First-principles data

PBEsol+SOC gives MgSiPAs [Cc] an electron effective mass of 0.34 m0.

r²SCAN predicts that β-Sn [I41/amd] has an average volume per atom of 27.6 Å3/atom. Measurements on it find a volume of 27.05 Å³/atom (diffraction).

HSE12 predicts that the zinc oxide ZnO [F$\bar{4}$3m] (under +1.12% shear between [001] and [110]) has a calculated minimum direct energy gap of 2.863 eV. When unstrained ZnO (zinc blende, F-43m) is measured, the band gap is 3.27 eV.

HSE12 gives the magnesium nickel phosphide MgNi$_{2}$P$_{2}$ [Fmmm] a calculated VBM–CBM gap of 0.00 eV.

r²SCAN predicts that the nickel arsenide NiAs$_{2}$ [C2/c] has a ⟨d⟩ from the Ni site to its 4 NNs of 2.296 angstrom.

PBEsol+SOC gives intermetallic HfRuCoZn [F$\bar{4}$3m] a DOS within ~0.2 eV of E$_{F}$ of 1.006 states/eV per atom.

LDA predicts that C2H3AuClN [P21/m] has an enthalpy of formation of -0.10 eV per atom.

r²SCAN+D3(BJ) predicts that ordered Zn$_{2}$Sn$_{0.5}$Ge$_{0.5}$O$_{4}$ [C2/m] has an electron effective mass of 0.25 m0.